First-principles data

According to DFT-HSE06, RbBe2PuCl8 (R-3) has a calculated least direct gap of 3.63 eV.
According to DFT-HSE06, tetragonal CuNdOTe (P4/nmm) (remark: 4f levels left out) has a calculated least direct gap of 2.58 eV, a calculated band gap with spin-orbit coupling of 2.01 eV and a calculated least direct gap with spin-orbit coupling of 2.39 eV. Measurements on it find a band gap of 2.26 eV (293 K, optical absorption edge).
At the r²SCAN+rVV10 level, orthorhombic ordered KTe0.5Se0.5 (Pnma) shows a calculated least direct gap of 1.75 eV and a calculated band gap with spin-orbit coupling of 1.63 eV.
At the DFT-HSE06 level, monoclinic Bi2Te4O11 (P2_1/c) shows a calculated least direct gap of 4.14 eV, a calculated band gap with spin-orbit coupling of 3.76 eV and a calculated least direct gap with spin-orbit coupling of 3.76 eV.
According to DFT-HSE06, triclinic TlPdS2O8 (P-1) has a calculated least direct gap of 2.39 eV.
At the DFT-HSE06 level, GdBiF6 (Amm2) shows a calculated least direct gap of 6.53 eV and a calculated band gap with spin-orbit coupling of 5.57 eV.
According to DFT-HSE06, monoclinic VSe3 (P2_1/m) has a calculated least direct gap of 0.93 eV.
At the GW (G0W0@r²SCAN) level, monoclinic Ga2Te2Se (Cc) shows a calculated least direct gap of 2.24 eV, a quasiparticle weight at valence top of 0.76, a quasiparticle weight at conduction bottom of 0.78, a calculated band gap with spin-orbit coupling of 2.06 eV and a calculated least direct gap with spin-orbit coupling of 2.06 eV. Measurements on Ga2Te2Se (defect zincblende with ordered vacancy planes, F-43m) find a band gap of 1.22 eV (optical transmission and reflectance). Measurements on Ga2Te2Se (defect zincblende, vacancies without long-range order, F-43m) find a band gap of 1.27 eV (optical transmission and reflectance).
According to DFT-HSE06, triclinic Cr2SrBa2O8 (P1) has a calculated least direct gap of 2.35 eV.
According to DFT-HSE06, tetragonal Mg4RbAsP2 (P4/mmm) has a calculated least direct gap of 2.09 eV and a calculated band gap with spin-orbit coupling of 1.75 eV.
At the DFT-HSE06 level, double perovskite NbErBa2O6 (remark: 4f levels left out) shows a calculated least direct gap of 4.50 eV.
According to DFT-HSE06, monoclinic HfSi2O6 (C2/c) has a calculated least direct gap of 7.52 eV, a calculated band gap with spin-orbit coupling of 7.43 eV and a calculated least direct gap with spin-orbit coupling of 7.52 eV.